Simulation summary

When RbSmHgTe₃ (Cmcm) is calculated with r2SCAN+rVV10, the cell volume per atom is 35.5 Å3/atom.
We ran r2SCAN meta-GGA on FePt₁₂In₃ (P4/mmm) and found that its cell volume per atom is 15.8 Å3/atom.
We ran r2SCAN meta-GGA on MgNi₂IrB (P4/mmm) and found that its cell volume per atom is 12.0 Å3/atom.
We ran r2SCAN meta-GGA on Ir₂ZrIn (I4/mmm) and found that its cell volume per atom is 17.1 Å3/atom.
We ran r2SCAN+rVV10 on PbGdAgTe₃ (P2₁/m) and found that its cell volume per atom is 31.0 Å3/atom.
We ran r2SCAN meta-GGA on Y2RhSn2 (C2/m) and found that its cell volume per atom is 24.1 Å3/atom.
We ran r2SCAN meta-GGA on Cs₂AsOF₅ (I4mm) and found that its cell volume per atom is 20.4 Å3/atom.
When Li2HgZrF8 (I-4) is calculated with r2SCAN meta-GGA, the cell volume per atom is 11.7 Å3/atom.
When Sr₂Pd₄AgIn₃ (P4̄m2) is calculated with r2SCAN meta-GGA, the cell volume per atom is 23.1 Å3/atom.
When ScCo₆Ga₆ (Immm) is calculated with r2SCAN meta-GGA, the cell volume per atom is 13.4 Å3/atom.
We ran r2SCAN meta-GGA on Ca₂YbBN₃ (P4/mmm) and found that its cell volume per atom is 14.1 Å3/atom.
We ran r2SCAN meta-GGA on TaMo₃Fe₈ (P3m1) and found that its cell volume per atom is 13.2 Å3/atom.
When CrNpCl₆ (C2/m) is calculated with r2SCAN+U+rVV10, the cell volume per atom is 25.6 Å3/atom.
When Rb₂NaAsO₄ (P2₁/m) is calculated with r2SCAN meta-GGA, the cell volume per atom is 17.4 Å3/atom.
When YNi₄Ga₆ (P6̄m2) is calculated with r2SCAN meta-GGA, the cell volume per atom is 14.5 Å3/atom.
We ran r2SCAN+rVV10 on BaAuTeF (P4/nmm) and found that its cell volume per atom is 23.9 Å3/atom.
We ran r2SCAN meta-GGA on IrAl₃ (P4₂/mnm) and found that its cell volume per atom is 17.1 Å3/atom.
When Mg₇Zr₂ (P3̄1m) is calculated with r2SCAN meta-GGA, the cell volume per atom is 22.8 Å3/atom.
We ran r2SCAN meta-GGA on Ra3TiO5 (I4/mcm) and found that its cell volume per atom is 19.1 Å3/atom.
When BaMn₃Ti₁₈O₃₈ (P1̄) is calculated with r2SCAN+U, the cell volume per atom is 11.0 Å3/atom. Experimentally, BaMn3Ti18O38 (R-3) has a volume of 10.95 Å³/atom (diffraction).
We ran r2SCAN meta-GGA on Rh₃CuAl₄ (Pmmm) and found that its cell volume per atom is 13.2 Å3/atom.
We ran r2SCAN meta-GGA on NdMgNi₄H₄ (Pmn2₁) and found that its cell volume per atom is 10.0 Å3/atom.
We ran r2SCAN meta-GGA on YPtSi₃ (I4mm) and found that its cell volume per atom is 17.3 Å3/atom.
When ScZrSi (P4/nmm) is calculated with r2SCAN meta-GGA, the cell volume per atom is 20.5 Å3/atom.
When In₂Ti₆Si₂O(PO₄)₁₂ (R3̄) is calculated with r2SCAN meta-GGA, the cell volume per atom is 13.2 Å3/atom.
We ran r2SCAN+U on Fe2ScOsO8 (Cmmm) and found that its cell volume per atom is 11.0 Å3/atom.
When Cs₃Rb₂NaBr₆ (C2/m) is calculated with r2SCAN+rVV10, the cell volume per atom is 40.6 Å3/atom.
We ran r2SCAN+rVV10 on C6H7NO2 (P-1) and found that its cell volume per atom is 8.5 Å3/atom. In experiments on it, the volume is 9.00 Å³/atom (153 K, diffraction).
When NaAgZnCl₄ (Imma) is calculated with r2SCAN meta-GGA, the cell volume per atom is 23.1 Å3/atom.
We ran r2SCAN meta-GGA on Ta2VB6 (P6/mmm) and found that its cell volume per atom is 8.7 Å3/atom.
When TaCoRhCu (Pmmm) is calculated with r2SCAN meta-GGA, the cell volume per atom is 13.1 Å3/atom.
When Li₆Ge₂O₇ (P2₁/c) is calculated with r2SCAN meta-GGA, the cell volume per atom is 10.0 Å3/atom.